Benchmark for Gd2S3 (Pnma)

Volume. Calculations give 22.27 Å³/atom with PET-OMat-S (machine-learned potential), 22.18 Å³/atom with HSE06, 21.95 Å³/atom with r2SCAN+rVV10, 21.25 Å³/atom with PBEsol, 22.25 Å³/atom with r2SCAN and 22.31 Å³/atom with PBE. Experiment gives 22.06 Å³/atom (293 K, diffraction).

Density. Calculations give 6.21 g/cm³ with r2SCAN+rVV10, 6.418 g/cm³ with PBEsol, 6.11 g/cm³ with PBE, 6.14 g/cm³ with HSE06 and 6.13 g/cm³ with r2SCAN. Experiment gives 6.15 g/cm³ (orthorhombic) and 6.19 g/cm³ (orthorhombic).

Curie-Weiss temperature. Calculations give -17 K with r2SCAN. Measurements give -8 K.